Calculated properties

Compound; Symmetry; System; Theory; Volume [Å³/atom]; experiment
PbCuHf; Pnma, No. 62; +2% biaxial strain in the (100) plane; DFT (r2SCAN); 20; -
zincblende TiC; F-43m, No. 216; -; GFN1-xTB (tight binding); 12; TiC (Fm-3m): volume = 10.13 Å³/atom (diffraction)
Nb2Sr2O7; Cmc21, No. 36; -; SevenNet-0 (machine-learned potential); 14; volume = 13.58 Å³/atom (diffraction)
SnMg2Se4; Fd-3m, No. 227; +0.8% biaxial strain in the (001) plane; PET-OMAD-S+D3(BJ) (machine-learned potential); 24; -